At the DFT (r2SCAN) level, Au substituting for Mg in rock-salt MgSe (Fm-3m) (1 in 16) shows a lattice constant a of 5.480 Å, a doped-site bond distance d_avg, averaged over the 6 nearest neighbours of 2.766 Å and a relative change in volume per atom of 0.462 %.

At the DFT (PBEsol) level, a neutral Vac_As center in Fr₂AsOF₅ (I4mm) (36-atom supercell) shows a total magnetization of the cell of 1 Bohr magnetons and a max. atomic spin moment ms of 0.183 Bohr magnetons.

According to hybrid DFT (HSE06), VNi₃(0001) surface (P6₃/mmc) (film thickness 8.2 Å) (remark: doubtful: it includes the strain energy of another functional's geometry) has a surface energy per unit area of 2.30 J m⁻².

At the hybrid DFT (HSE06) level, an In_Sn center in a sheet of SnO₂ (1-in-12 replacement) shows a calculated largest energy gap near the Fermi level of 3.483 eV, a total magnetization of the cell of 1 Bohr magnetons and a max. atomic spin moment ms of 0.148 Bohr magnetons.

At the hybrid DFT (HSE06) level, Nb2MnFe2Al (Cmcm) shows a calculated electronic band gap of 0.00 eV.

At the hybrid DFT (HSE06) level, XA-type Fe₂CoSi shows a max. atomic spin moment ms of 3.011 Bohr magnetons.

At the DFT-LDA level, a neutral In vacancy (site 2 of 2) in Zr12In3Ga (P4/mmm) (32-atom cell, from the pure elements) (remark: doubtful: it includes the strain energy of another functional's geometry) shows an E_f of 4.00 eV.

At the HISS level, RhIn2 (P-62m) shows a calculated electronic band gap of 0.00 eV.

According to DFT (PBEsol), CsPbIBr₂ (Cmc2₁) has a volume of 39.9 Å^3/atom.

At the DFT (r2SCAN) level, a neutral Ta-on-Mo antisite (next to 4 Mo and 4 Ta) in TaNbMo2 (Pmmm) (32-atom cell) shows an average DOS within approximately ±0.4 eV of the Fermi level of 0.727 states/eV per atom.

According to optB88-vdW, W3CoNiAl3 (P-62c) has an average DOS within approximately ±0.4 eV of the Fermi level of 0.781 states/eV per atom.

At the DFT (r2SCAN) level, a neutral Sc vacancy (next to 3 Al, 7 Ga and 3 Pt) in Sc2Pt2Ga3Al (Cm) (32-atom cell, from the pure elements) shows an E_f of 3.37 eV.

At the hybrid DFT (HSE06) level, a neutral Vac_S center (site 1 of 3) in Mg₂Zn₃S₅ (I4̄m2) (50-atom supercell) shows a calculated largest energy gap near the Fermi level of 2.926 eV and a calculated energy gap between occupied and unoccupied states of 2.926 eV.

At the MGGAC level, Nb₂WCrC₂ (P4mm) shows an average DOS within approximately ±0.4 eV of the Fermi level of 0.492 states/eV per atom.

At the r2SCAN-L level, a neutral Vac_Si center (next to 4 Hf, 4 Si and 1 Ti) in HfTiNbSi₆ (Cm) (36-atom supercell) shows an average DOS within approximately ±0.4 eV of the Fermi level of 0.595 states/eV per atom.

At the PBEsol+SOC level, tetragonal rutile VO₂(110) surface (film thickness 6.4 Å) shows an average DOS within approximately ±0.2 eV of the Fermi level of 0.387 states/eV per atom, a max. atomic spin moment ms of 1.079 Bohr magnetons and a largest absolute orbital contribution to an atom's magnetic moment of 0.021 Bohr magnetons.

At the rMGGAC level, a neutral Vac_As center in Nb₆FeAs₂ (P31m) (27-atom supercell) shows an average DOS within approximately ±0.4 eV of the Fermi level of 0.663 states/eV per atom.

At the BEEF-vdW level, Lu₃NiGa₂Ge₃ (P6̄2m) (remark: doubtful: it includes the strain energy of another functional's geometry) shows a ΔEf of -0.50 eV per atom.

At the DFT (r2SCAN) level, Mn₂CoSi (Pmmm) (remark: doubtful) shows an average DOS within approximately ±0.4 eV of the Fermi level of 0.448 states/eV per atom, a spin polarization around the Fermi energy of 92.89 % and a max. atomic spin moment ms of 3.233 Bohr magnetons.

According to mBEEF, a 2D slab of Ge₂O₃ (R3̄) (1 monolayer) (remark: doubtful: it includes the strain energy of another functional's geometry) has a ΔEf of -1.62 eV per atom.

At the mBEEF level, Mg₂CdZnSe₄(112̄0) surface (P3m1) (film thickness 10.4 Å) shows a VBM depth below vacuum of 6.27 eV.

According to r2SCAN+rVV10, the (11-20) surface of NaNiO6I (P312) (9.9 Å film) has a max. atomic spin moment ms of 0.856 Bohr magnetons.

According to MACE-MPA-0 (machine-learned potential), Ag₂BiO₃ (Pnn2) has a ΔEf of -0.71 eV per atom.

At the r2SCAN+rVV10 level, Ga₂V₂O₇(010) surface (C2/m) (film thickness 8.5 Å) shows a max. atomic spin moment ms of 0.830 Bohr magnetons.

At the DFT (r2SCAN) level, Co₂PtNi₄(010) surface (Imm2) (film thickness 3.5 Å) shows a magnetization M of 1.10 Bohr magnetons per atom.

According to SevenNet-0 (machine-learned potential), the (10-10) surface of Pd3Ni3Ge2Si (P-62m) (10.7 Å film) has a surface energy per unit area of 1.21 J m⁻².

At the DFT (PBEsol) level, beta-LiFePO₄ shows a max. atomic spin moment ms of 3.474 Bohr magnetons. In experiments on LiFePO4 (olivine, orthorhombic, Pnma), the ordered moment is 4.09 μB (for Fe, quoted from earlier work).

At the DFT (r2SCAN) level, a neutral Au_Sr center (14-fold site) in Sr₄Au₂N (I4/mmm) (35-atom supercell) shows an average DOS within approximately ±0.4 eV of the Fermi level of 0.460 states/eV per atom.

At the DFT-LDA level, VNi₃Se₄ (P4̄3m) shows an average DOS within approximately ±0.4 eV of the Fermi level of 0.857 states/eV per atom.

At the DFT (r2SCAN) level, a Ti_Sn center in Zr₃SnN (Cmcm) (1-in-6 replacement) shows an average DOS within approximately ±0.4 eV of the Fermi level of 0.551 states/eV per atom.

According to BEEF-vdW, a neutral Ca_In center in double perovskite Ca₂OsInO₆ (40-atom supercell) (remark: not the ground state) has a total magnetization of the cell of 11 Bohr magnetons and a max. atomic spin moment ms of 1.958 Bohr magnetons.

At the DFT (r2SCAN) level, RuPtZnAl(110) surface (F4̄3m) (film thickness 12.7 Å) shows a surface energy per unit area of 2.10 J m⁻².